Computed values

wurtzite MgO in P63mc was studied in DFT-LDA, where its calculated lowest direct band-gap energy E_dir equals 3.378 eV. In the lab, MgO (rock salt, Fm-3m) shows a band gap of 7.7 eV.
ordered PbHf₀.₅Ti₀.₅O₃ in No. 25 was studied in DFT (PBEsol), where its calculated lowest direct band-gap energy E_dir equals 2.342 eV.
ordered Ge₀.₅Si₂.₅N₄ in No. 6 (+1% biaxial strain parallel to (001)) was studied in HSE06@PBE, where its calculated lowest direct band-gap energy E_dir equals 5.670 eV.
Lu2O2S in P-3m1 was studied in HSE06@PBE, where its calculated lowest direct band-gap energy E_dir equals 4.154 eV. Measurements on it find an optical gap of 4.48 eV (at an unstated temperature, by diffuse reflectance, on a powder).
Within vdW-DF-cx, BN in Fmm2 (-1% uniaxial strain along [010]) is found to have a calculated lowest direct band-gap energy E_dir of 4.377 eV. Measurements on BN (hexagonal (h-BN), P63/mmc) find a smallest direct gap of 6.45 eV (film, doped, 300 K, photocurrent excitation spectroscopy).
Within DFT (PBE), BaTiF₆ (barium hexafluorotitanate) in No. 10 is found to have a calculated lowest direct band-gap energy E_dir of 1.432 eV.
Within r2SCAN+rVV10, Mg₃SSeTe in No. 156 (-1% uniaxial deformation along [112̄0]) is found to have a calculated lowest direct band-gap energy E_dir of 1.861 eV.
Within HSE06@PBE, ordered SrZr₀.₅Hf₀.₅O₃ in No. 123 (under 16 GPa) is found to have a calculated lowest direct band-gap energy E_dir of 5.722 eV.